First-principles data

crystal; symmetry; system; method; remark; result; observed
Cl transfer to the surface, SiCl₃OC(CH₃)(CHC(CH₃)(O))* → SiCl₂OC(CH₃)(CHC(CH₃)(O))* + Cl*, on Si-terminated CoSi₂(111); -; -; rev-vdW-DF2; "not checked against measurements; a lower, chelated state may have been missed"; ΔE_r (each adsorbed species calculated separately) -0.86 eV; -
gas-phase reaction Hf(NCO)(NMe2)3 → Hf(NMe2)3 + NCO; -; -; r²SCAN-D4//PBE0-D3(BJ); not checked against measurements; bond-breaking enthalpy at 298 K 534.4 kJ/mol; -
H_ads on free-standing monolayer penta-PdS₂; -; -; r²SCAN+rVV10; such values missed their lab check; "E(+1/0) - E_VBM 0.36 eV; E_CBM - E(+1/0) 1.07 eV; CTL (+1/0) w.r.t. vacuum -5.39 eV; E(0/-1) - E_VBM 1.00 eV; E_CBM - E(0/-1) 0.43 eV; CTL (0/-1) w.r.t. vacuum -4.75 eV"; -
gas-phase ion-pair formation e⁻ + GeH3(SMe) → GeH3⁺ + SMe⁻ + e⁻; -; -; ωB97M-V//ωB97X-D3(BJ); not checked against measurements; thermodynamic threshold energy at 0 K 9.22 eV; -
bare (0001)-oriented cobalt surface; -; "C atom (in C8H10O2Ru; bonded to 3 C and Ru; one of 2 alike) of the adsorbed product of the step Ru(dmbd)(CO)3 → Ru(dmbd)(CO)2* + CO* (dmbd = 2,3-dimethylbutadiene), surface coverage 1.19 nm⁻²"; PBEsol ΔSCF on r²SCAN+rVV10 geometries; "not checked against measurements; the product may have lower forms; a charge-transfer final state, so the main line may lie higher"; core-level C 1s binding-energy shift (relative to C bonded to 3 C and Ru in gaseous Ru(dmbd)(CO)3, after adding the adsorbate-free surface's work function) -1.32 eV; -
TlSr; #221; structure optimized with r2SCAN; LAK + Boltzmann transport with a constant mean free path; not checked against measurements; "Δρ_⊥/ρ_0 (orbital, averaged over three axes, Bλ = 100 T·nm) 1.1 %; Δρ_⊥/ρ_0 (orbital, averaged over three axes, Bλ = 1000 T·nm) 27 %; orbital Δρ_∥/ρ_0 averaged over three axes at Bℓ = 100 T·nm 0.18 %; orbital Δρ_∥/ρ_0 averaged over three axes at Bℓ = 1000 T·nm 3.1 %"; -
Ir (iridium); #225; isotropic in-plane tensile strain, (100) orientation, out-of-plane lattice spacing optimized; RPBE; past the first instability in r2SCAN; mean in-plane true stress σ_∥ (biaxial ε = 14%) 19.9 GPa; -
amorphous SiO2 with 4.1 OH per nm²; -; "reaction [C4H9O3P]H* + HfCl4 → [C4H9O3P]HfCl3* + HCl at a full inhibitor layer of butylphosphonic acid (bound by BuPO3H2 + OH* → PC4H10O3* + H2O; 3.4 per nm²), less one molecule per cell,, 1.45 nm² cell"; HSE06-D3(BJ)//r²SCAN+rVV10; "not checked against measurements; one patch of a glass that a learned potential made; the separated products may be too high; the slab has a lower form"; reaction energy from the separated reactants to the separated products -1.18 eV; -
Zn₁₂Sc; #139; -; rev-vdW-DF2; -; atomic volume 15 Å^3/atom; volume 15.36 Å³/atom (diffraction)
zinc blende gallium monoarsenide; #216; point defect O_As, defect charge -1, O relaxes away from the ideal site; HSE06 (partly with r²SCAN force constants) + T-matrix; "not checked against measurements; the defect's scattering is probably a little low; a weak resonance can come from the cell's size; from a small supercell, whose images affect the defect strongly"; phonon-scattering resonance frequency f_res 1.2 THz; -
InGaZnO₄ (amorphous, quench rate = 270 K/ps); -; "Zn atom (neighbours O at 1.95, 1.96 and 2.07 Å; nearest metal Ga at 2.96 Å; 2.04 Å from the defect) with the most spin in its sphere at an O vacancy (charge +1; the missing O was bonded to 1 In and 2 Zn; nearest metals Zn at 1.9 Å, Zn at 2.0 Å, In at 2.7 Å, Ga at 3.6 Å and Zn at 3.6 Å)"; LAK on r²SCAN geometries; "not checked against measurements; a learned potential made the glass; the isotropic part lacks core polarization; this form is never the stable one in HSE06"; "⁶⁷Zn Fermi contact coupling constant 279 MHz; ⁶⁷Zn hyperfine principal value (smallest in magnitude) 269 MHz; ⁶⁷Zn hyperfine coupling A_yy (intermediate-magnitude principal value) 272 MHz; largest-magnitude principal component of the zinc-67 hyperfine interaction 297 MHz"; -
the reaction SiH4* → SiH3* + H* on Rh(111) precovered with 1.3 acac per nm²; -; 1.57 nm² cell, acac: acetylacetonate; harmonic transition-state theory on rev-vdW-DF2; "this method missed its lab check on clean surfaces' barriers; it may split as it lands; the path may rise further; only an estimate, as no saddle converged; further bonds break past the saddle"; "base-10 logarithm of the forward reaction rate constant in s⁻¹ at 200 °C 12.3; base-10 logarithm of the forward reaction rate constant in s⁻¹ at 300 °C 12.3; base-10 logarithm of the forward reaction rate constant in s⁻¹ at 400 °C 12.3"; -
gas-phase reaction SnH3(NiPr2) → SnH3 + NiPr2; -; -; r²SCAN-D4//PBE0-D3(BJ); not checked against measurements; bond-breaking enthalpy at 298 K 215.3 kJ/mol; -
Cu3AsSe4; I-42m; r2SCAN structure; PBEsol + Boltzmann transport with a constant mean free path; not checked against measurements; "Δρ_⊥/ρ_0 (orbital, averaged over three axes, Bλ = 100 T·nm) 2.3 %; Δρ_⊥/ρ_0 (orbital, averaged over three axes, Bλ = 1000 T·nm) 68 %; orbital Δρ_∥/ρ_0 averaged over three axes at Bℓ = 100 T·nm 2.3 %; orbital Δρ_∥/ρ_0 averaged over three axes at Bℓ = 1000 T·nm 39 %"; -
wurtzite aluminium nitride; #186; point defect P_Al, charge state -2, off-center P, free-carrier scattering neglected, defect concentration 1×10²⁰ cm⁻³, directionally averaged; PBEsol (partly with r²SCAN force constants) + T-matrix and Boltzmann transport; "the same calculation in r2SCAN missed its lab check on dopants that give free carriers; the defect's scattering is probably a little low"; "lattice thermal conductivity at 300 K with a boundary scattering length of 20 nm 23.5 W/m·K; lattice thermal conductivity at 300 K with a boundary scattering length of 100 nm 41.7 W/m·K; lattice thermal conductivity at 300 K with a boundary scattering length of 1000 nm 58.4 W/m·K"; -
single Cu adatom on Ta(110) with Mg in a quarter of its top layer; -; -; DFT-PBEsol; "not checked against measurements; the added element's arrangement is assumed"; ΔE_hop, easy direction 0.802 eV; -
C substituting for Si at the coincidence interface of Si-terminated NiSi2(111) with Ti-terminated TiN(111); -; areal solute density 1/0.88 nm⁻², commensurate 7:12 surface cells, θ = 10.9°, ε(TiN) = -2.8%, -2.8%; RPBE; "not checked against measurements; an idealized interface, with no sites tried inside the TiN"; segregation energy at the most stable site, relative to a substitutional site in bulk NiSi₂ (negative = favorable segregation) -1.98 eV; -
gas-phase dissociative ionization e⁻ + hfac → CF3CCHC(O)CF3 + O⁺ + 2 e⁻; -; parent molecule: the neutral radical of the hexafluoroacetylacetonato ligand; r²SCAN-D4//ωB97X-D3(BJ); not checked against measurements; thermodynamic threshold energy at 0 K 19.09 eV; -
W((CH3)3CN)(N(CH3)2)2 adsorbed on W(110); -; -; rev-vdW-DF2; -; "shortest W(adsorbate)–W(surface) bond length 2.47 Å; closest C(ads)–W(surf) contact 2.63 Å; closest N(ads)–W(surf) contact 2.16 Å; max. C-C bond length (adsorbate) 1.54 Å; max. W-N bond length (adsorbate) 2.13 Å; max. C-N bond length (adsorbate) 1.51 Å"; -
gas-phase dissociative electron attachment e⁻ + Mo(NtBu)F → MoF + NtBu⁻; -; -; r²SCAN-D4//ωB97X-D3(BJ); not checked against measurements; thermodynamic threshold energy at 0 K 4.42 eV; -
Y–O bond cleavage in Y(OH)F(H₂O)-OY(OH)₂(H₂O) (a cluster model of Y₂O₃) by H₂O₂ in aqueous solution with the reagent's O–O bond left intact; -; 3 additional explicit water molecules, 1 M etchant, alternative to the lowest pathway found, incoming group binds to the metal first; r²SCAN-D4/SMD//B3LYP-D4; "this method missed its lab check; the metal has fewer neighbors than in many solids, so may react far more easily than its film; the metal may hold too few waters; ωB97M-V's barriers on metals are below measured ones; forms with a further bridge, which can be much lower, were left out"; activation free energy at 25 °C (largest rise from the reactants or any earlier minimum) 36.9 kJ/mol; -
reaction Hf(N(CH3)2)2(NH)* → Hf(N(CH3)2)2* + NH* on Hf/N-terminated HfN(100); -; -; RPBE//rev-vdW-DF2; the program warned about an electronic state; activation energy from the adsorbed reactant 2.00 eV; -
gaseous NS; -; name: nitrogen monosulfide; ωB97X-D3(BJ); -; "Hirshfeld charge on N -0.18 e; Hirshfeld charge on S 0.18 e; Hirshfeld N_α − N_β for the N atom 0.56; Hirshfeld N_α − N_β for the S atom 0.44"; -
Ti-alloyed polar Pca2₁ Hf₀.₅Zr₀.₅O₂ with Ti on 6.25% of cation sites; -; (111) thin film, in-plane biaxial strain +1%, one Hf₁₅Zr₁₅Ti₂O₆₄ quasirandom supercell, homogeneous ferroelectric switching along the Pbcm path in which O²⁻ penetrates the cation planes; DFT (LDA); "the same calculation in r2SCAN+rVV10 missed its lab check; real films switch at far lower fields"; "forward-switching intrinsic E_c, from the steepest gradient of the energy–polarization path 15.7 MV/cm; E_c (intrinsic, max. path slope, backward) 16.9 MV/cm"; -
reaction Mo((CH3)3CN)* → Mo(CH3C(CH2)(CH3)N)* + H* on Mo(321); -; -; RPBE//rev-vdW-DF2; -; activation energy from the adsorbed reactant 0.87 eV; -
gaseous GaMeBr2⁻; -; doublet, anion of: dibromo(methyl)gallium; ωB97X-D3(BJ); -; "zero-point vibrational energy 1.005 eV; lowest harmonic wavenumber ν̃_min 72 cm^-1; largest harmonic wavenumber 3138 cm^-1"; -
RuSi (ruthenium monosilicide); #221; [100] tensile deformation with full transverse and shear relaxation; DFT-PBEsol; -; "true stress in tension at 1% strain 4.52 GPa; true stress in tension at 2.5% strain 10.8 GPa; true stress in tension at 5% strain 20.1 GPa; true stress in tension at 7.5% strain 26.1 GPa"; -
the gas-phase dissociative ionization e⁻ + In(EtCp)Me2 → In(EtCp)Me⁺ + CH3 + 2 e⁻; -; -; ωB97M-V//ωB97X-D3(BJ); not checked against measurements; thermodynamic threshold energy at 0 K 8.19 eV; -
r-TiO₂ (rutile phase); -; (111) epi layer, fully strained to RhO₂, sp. gr. C2/m; HSE06 on r²SCAN+rVV10 geometries; "not checked against measurements; its symmetry isn't settled"; calculated VBM–CBM gap 3.5 eV; -
silicon-doped InP (F-43m) with a dopant concentration of 6.1×10²⁰ atoms/cm³ (3.12% of the indium replaced); -; neutral dopant repeated periodically, cell clamped at the dopant-free r2SCAN+rVV10 lattice, SO coupling ignored; TASK on r²SCAN geometries; not checked against measurements; electron–dopant scattering potential (rms matrix element × cell volume) for states 0.93 Å⁻¹ apart and 0.90 eV from the band edge 210 eV Å³; -
monoclinic hafnium(IV) oxide; -; point defect Mo_Hf, total magnetization (μB): 1 for q = -3, 0 for q = -4, metastable minimum for q = -3; DFT-HSE06; "one charge is never the lowest (negative U); such barriers missed their lab check, and real ones can be far lower"; "height of the crossing point above the initial-state minimum in the configuration coordinate diagram, electron capture at q = -3 0.17 eV; Marcus activation energy for electron capture by the defect in charge state -3 0.17 eV"; -
surface reaction H₂O_ads → OH_ads + H_ads on C54-type TiSi₂(131) terminated by both Si and Ti atoms (axis convention a < b < c); -; -; harmonic transition-state theory on r²SCAN+rVV10//rev-vdW-DF2; the same calculation in rev-vdW-DF2 missed its lab check on barriers; "base-10 logarithm of the forward reaction rate constant in s⁻¹ at 200 °C 8.3; base-10 logarithm of the forward reaction rate constant in s⁻¹ at 300 °C 9.0; base-10 logarithm of the forward reaction rate constant in s⁻¹ at 400 °C 9.5; base-10 logarithm of the per-site reverse rate constant in s⁻¹ at 300 °C and unit coverages 2.8; log10 of the reaction probability per incident gas molecule at 300 °C 0.0"; -